Within optB86b-vdW, K2Mn(SO4)2·2H2O (space group #2) is found to have a volume of 11.8 Å³ per atom. In experiments on it, the volume is 11.94 Å³/atom (diffraction).

Within r2SCAN meta-GGA, LuPrSe3 (space group #63) is found to have a lattice constant a of 4.036 Å, a lattice constant b of 13.111 Å and a lattice constant c of 9.964 Å. Experimentally, LuPrSe3 (Cmcm) has a = 4.005, b = 12.996, c = 9.865 Å (193 K, diffraction, on the paper's own axes).

Within revTPSS, B2 iron monoaluminide is found to have a formation energy of -0.29 eV per atom. As measured, FeAl (Pm-3m) has a formation enthalpy of -0.265 eV/atom (298 K).

monoclinic Sn5Cu6 was studied in r²SCAN+rVV10, where its isotropic shear modulus equals 44.8 GPa, its isotropic Young's modulus equals 117 GPa, its isotropic Poisson's ratio equals 0.303, its elastic constant C11 equals 169 GPa, its elastic constant C12 equals 67.3 GPa and its elastic constant C13 equals 63.3 GPa. As measured, it has a shear modulus of 32.68 GPa (293 K, from Young's modulus and Poisson's ratio measured in compression), a Young's modulus of 112.3 GPa (η, monoclinic) and a Poisson's ratio of 0.31 (ultrasonic pulse-echo).

wulfenite (lead molybdate) was studied in vdW-DF3-opt2, where its calculated least direct gap equals 2.75 eV.

EuKPSe4 (space group #11) was studied in r²SCAN+D4, where its volume equals 28.9 Å³ per atom. Experimentally, it has a volume of 29.30 Å³/atom (173 K, diffraction).

Within LAK, CsScSe2O6 (space group #62) (based on the r2SCAN crystal structure) is found to have a calculated least direct gap of 4.86 eV. Experiment gives it an optical gap of 5.2 eV (298 K, UV-vis diffuse reflectance).

Within BLYP, hexagonal gallium nitride is found to have a bulk modulus of 156 GPa. Experiment gives it a bulk modulus of 193 GPa (hexagonal, Voigt average of measured single-crystal stiffnesses).

Within B3LYP, NaCl-type holmium nitride is found to have a formation energy of -1.89 eV per atom. In experiments on HoN (Fm-3m), the formation enthalpy is -356 kJ/mol (rock salt).

ZrSe3 (space group P21/m) was studied in rVV10, where its lattice constant a equals 5.510 Å, its lattice constant b equals 3.810 Å, its lattice constant c equals 9.567 Å and its cell angle β equals 97.09 degrees. Measurements on ZrSe3 (P21/m) find a = 5.415, b = 3.753, c = 9.473 Å (295 K, powder X-ray diffraction, on the paper's own axes).

indium(III) telluride (space group #44) was studied in BLYP, where its formation energy equals -0.39 eV per atom. In the lab, In2Te3 (F-43m) shows a formation enthalpy of -191.7 kJ/mol.

Within RPBE, L12 YPt3 (space group Pm-3m) is found to have a lattice constant a of 4.153 Å. Experiment gives YPt3 (Pm-3m) a = 4.075 Å (ordered Cu3Au type).

Within HSE06 hybrid DFT, hemimorphite (Zn4Si2O7(OH)2·H2O) is found to have an isotropic shear modulus of 26.6 GPa, an isotropic Young's modulus of 72.2 GPa, an isotropic Poisson's ratio of 0.357, an elastic constant C11 of 116 GPa, an elastic constant C12 of 83.3 GPa and an elastic constant C13 of 53.1 GPa. As measured, it has a shear modulus of 26.5 GPa (hemimorphite, single crystal, 298 K, Hashin-Shtrikman average from single-crystal moduli, Brillouin spectroscopy) and a Poisson's ratio of 0.345 (single crystal, Brillouin scattering).

Within r²SCAN+D3, Cr2Ca3Si3O12 (space group #230) is found to have a lattice constant a of 11.964 Å. Experimentally, Cr2Ca3Si3O12 (Ia-3d) has a = 11.999 Å (garnet, 299 K, X-ray diffraction).

Within r²SCAN+rVV10, Ni3Ce7 (space group #186) (remark: it relaxed far from the starting structure) is found to have a formation energy of -0.10 eV per atom.

Within r²SCAN+rVV10, In2Li2GeSe6 (space group #9) is found to have a formation energy of -0.82 eV per atom.